{"formula": "Hf-Cu-Ga-Al compound HfCuGaAl", "sg": "Pmmm", "xc": "DFT (PBEsol)", "bulk modulus B [GPa]": 128}
{"formula": "Sr-Mg-Ga compound SrMg6Ga2", "sg": "P4/mmm", "xc": "BLYP", "mean atomic volume [A^3/atom]": 24.6}
{"formula": "In3Ga3P4As2", "sg": "P3m1", "xc": "SCAN", "remark": "doubtful: it includes the strain energy of another functional's geometry", "heat of formation [eV atom⁻¹]": -0.33}
{"formula": "ordered Cd0.5Zn0.5S0.5Se0.5", "sg": "Cm", "xc": "HSE06 hybrid DFT", "theoretical electronic band gap [eV]": 2.01, "observed": "Cd0.5Zn0.5S0.5Se0.5 (wurtzite, P63mc): band gap 2.45 eV (film, 300 K, optical transmission)"}
{"formula": "tin", "sg": "P21/m", "xc": "r2SCAN meta-GGA", "mass density [g/cm^3]": 5.398, "average nearest-neighbor distance [Å]": 2.831, "a-axis lattice constant [Å]": 7.396, "b-axis lattice constant [Å]": 4.669, "c-axis lattice parameter [Å]": 10.95, "∠(a, c) of the conventional cell [°]": 105.0, "observed": "Sn (A5, I41/amd): density 7.3 g/cm³ (298 K)"}
{"formula": "α-SnS", "sg": "Pnma", "case": "-2.25% biaxial strain in the (001) plane", "xc": "CAM-B3LYP", "theoretical minimum direct energy gap [eV]": 4.236, "observed": "unstrained SnS (orthorhombic, Pnma): smallest direct gap 1.3 eV (approximate)"}
{"formula": "Ba2RuInO6", "sg": "Fm-3m", "xc": "DFT (PBEsol)", "remark": "not the ground state", "mean atomic volume [A^3/atom]": 13.6, "observed": "Ba2RuInO6 (P-3m1): volume 14.34 Å³/atom (diffraction)"}
{"formula": "Co-Ni-Ag compound CoNi3Ag2", "sg": "P2/m", "case": "in the CoNi3Cu2 lattice", "xc": "DFT (PBEsol)", "near-Fermi-level density of states (DOS, window half-width ≈ 0.2 eV) [states/eV per atom]": 1.004, "spin polarization near the Fermi level [%]": -65.35, "largest single-site spin moment (m_max) [μB]": 1.571}